cubic MoRu₂Zn (Fm3̄m); SCAN; mean atomic volume: 13.9 A^3/atom
orthorhombic Cu₂CrSiSe₄ (Pmn2₁), ε_biax = +3.6% in the (100) plane; DFT (PBEsol); mean atomic volume: 21.6 A^3/atom
orthorhombic MgHg₂Zn₃Te₆ (Pmm2); PBEsol+D3; mean atomic volume: 30.7 A^3/atom
orthorhombic C₂H₂N₂O (Pnma), under 4 GPa pressure; DFT-LDA; mean atomic volume: 8.5 A^3/atom
cubic V₃Rh (Pm3̄n); DFT (PBEsol); mean atomic volume: 13.1 A^3/atom [experiment: volume 13.54 Å³/atom (diffraction)]
trigonal InAl₃P₃As (P3m1); HSE06 hybrid DFT; mean atomic volume: 22.3 A^3/atom
tetragonal Sr₂Ag₂CoO₂Se₂ (I4/mmm); r2SCAN meta-GGA; mean atomic volume: 18.2 A^3/atom
Cu2FeSiSe4 (Pmn21); DFT (PBEsol) (remark: not the ground state); mean atomic volume: 20.5 A^3/atom